PBE+D3 predicts that InB5N4P2 [Amm2] (at p = 4.5 GPa) has a DOS near E_F (about ±0.4 eV) of 0.072 states/eV per atom.
DFT-r2SCAN predicts that Sc3GaAlN5 [I4mm] (ε_biax = +1.5% in the (001) plane) has a directional harmonic mean hole mass ⟨1/m_h*⟩⁻¹ of 0.346 m0, a strain-induced change in total energy of 5.609 meV/atom and a half-trace of the in-plane stress tensor (compression negative) of 5.680 GPa.
DFT-PBEsol gives Ga2AlAs3 [Imm2] (ε_biax = -1% in the (001) plane) an atomic volume of 22.5 Å3/atom.
PET-MAD-S 1.6+D3(BJ) (machine-learned potential) gives Be4I5Br3 [P1] (at p = 0.5 GPa) an atomic volume of 30.2 Å3/atom.
PET-OMat-S (machine-learned potential) gives RhCo4Ni [P3m1] (+2.25% uniaxial strain along [1-100]) an atomic volume of 11.7 Å3/atom.
HSE06@PBE gives KSbSe2 [P2/c] (uniaxial [001] strain of +4.5%) a theoretical min. direct gap of 1.897 eV.
DFT-PBE predicts that Cs2PbSnBr6 [P4/mmm] (+2.4% biaxial strain in the (110) plane) has an atomic volume of 43.4 Å3/atom.
DFT-PBEsol predicts that ThFe2 [Fd-3m] (at 6 GPa) has a theoretical bandgap of 0.00 eV.
DFT-PBEsol gives orthorhombic Ba2SiO4 [Pnma] (ε_biax = +1.5% in the (010) plane) a perpendicular strain ε_⊥ along the (010) normal of -1.104 %.
DFT-r2SCAN predicts that tetragonal BaPbO3 [I4/mcm] (remark: doubtful: it includes the strain energy of another functional's geometry) has a total-energy difference E − E_Imma of 1.17 meV/atom.
DFT-PBE gives PrDy3CoS7 [Cm] a lattice parameter a of 12.46 Å, a unit cell dimension b of 3.797 Å, a unit-cell parameter c of 11.65 Å and an angle between the a and c axes of the conventional cell of 102.1 °.
DFT-PBE predicts that TaSbO5 [I4mm] (at 10 GPa) has a lattice parameter a of 5.282 Å, a unit-cell parameter c of 8.697 Å, a density ρ of 5.237 g/cm^3, an average nearest-neighbor distance ⟨d_NN⟩ of 1.865 Å, a minimum first-shell distance around Ta of 1.815 Å and a distance from tantalum to the furthest atom in its first coordination sphere of 1.908 Å.
SCAN gives Tl4C3 [R-3m] a DOS near E_F (about ±0.2 eV) of 0.161 states/eV per atom.
PBE+D3(BJ) predicts that Ti4S5Se3 [P3m1] (P3m1 configuration, 25% heteroatomic pairs) has a DOS near E_F (about ±0.4 eV) of 0.424 states/eV per atom.
DFT-PBEsol predicts that TiTa4VC4 [C2/m] (+1% biaxial strain in the (001) plane) has a theoretical bandgap of 0.00 eV.
DFT-PBEsol predicts that Mg2ScTaO6 [P4/mmm] (remark: doubtful) has a directional harmonic mean hole mass ⟨1/m_h*⟩⁻¹ of 1.736 m0.
SevenNet-l3i5 (machine-learned potential) gives NiPt [Pm-3m] an atomic volume of 13.4 Å3/atom.
SCAN gives MnBr2 [C2/m] (shear strain of +4.5% between the [010] and [001] directions) a max. atomic spin moment m_s of 4.402 μ_B. When unstrained MnBr2 (trigonal, P-3m1) is measured, the ordered moment is 5 μB (for Mn, 1.35 K).
PET-OMat-S (machine-learned potential) gives GeScBiTe4 [Cmme] an E_f of -0.42 eV/atom.
DFT (LDA) predicts that β-MnO2 [P42/mnm] has a net magnetization of 0.00 μB/atom.
DFT-PBE predicts that LiInSeTe [I212121] (+0.75% biaxial strain in the (001) plane) has an effective mass of electrons of 0.21 m0.
DFT-PBE predicts that gamma-Ge3N4 [Fd-3m] has a density ρ of 6.337 g/cm^3, an average nearest-neighbor distance ⟨d_NN⟩ of 1.945 Å, a lattice parameter a of 8.312 Å and a Ge-site bond distance averaged over the first neighbor shell of 1.989 Å. In experiments on it, the density is 6.57 g/cm³ (γ, spinel) and a = 8.213 Å (γ, spinel).
HSE06@PBE predicts that HfWO5 [I4mm] has a theoretical min. direct gap of 3.296 eV.
DFT-r2SCAN predicts that ZrHfN [Pmn21] has a theoretical bandgap of 0.00 eV.
DFT-r2SCAN predicts that La2CuAl [P4/mmm] has a theoretical bandgap of 0.00 eV.
DFT (LDA) gives InAlNSb [R3m] a lattice parameter a of 3.844 Å, a unit-cell parameter c of 19.57 Å, a density ρ of 5.523 g/cm^3, an average nearest-neighbor distance ⟨d_NN⟩ of 2.140 Å, a minimum first-shell distance around N of 1.848 Å and a distance from nitrogen to the furthest atom in its first coordination sphere of 1.848 Å.
DFT-PBE gives HfNbO4 [I41/amd] (+1.5% biaxial strain in the (100) plane, other dimensions held) (remark: doubtful: the average over energy may be far from the value at the Fermi level itself, and can even change the other way) a DOS near E_F (about ±0.4 eV) of 0.629 states/eV per atom.
rigid-ion Morse (force field) gives tetragonal ZrO2 (ε_biax = +3% in the (001) plane) (remark: doubtful) an atomic volume of 11.6 Å3/atom. In the lab, unstrained ZrO2 (P42/nmc) shows a volume of 11.13 Å³/atom (diffraction).
DFT-PBEsol gives PdNi3 [Fm-3m] an E_f of 0.14 eV/atom.
DFT-PBEsol gives YBi [Fm-3m] (on the lattice of YSb) an average nearest-neighbor distance ⟨d_NN⟩ of 3.058 Å and a Bi-site bond length averaged over the 6 nearest neighbours of 3.058 Å.
r²SCAN+D3(BJ) predicts that VReSTe3 [P3m1] (at p = 1 GPa) has a lattice parameter a of 3.454 Å, a unit-cell parameter c of 12.84 Å, a density ρ of 8.159 g/cm^3, an average nearest-neighbor distance ⟨d_NN⟩ of 2.575 Å, a minimum first-shell distance around V of 2.363 Å and a distance from vanadium to the furthest atom in its first coordination sphere of 2.363 Å.
PET-OMAD-S (machine-learned potential) gives InAl2As3 [P3m1] a K_0 of 62 GPa.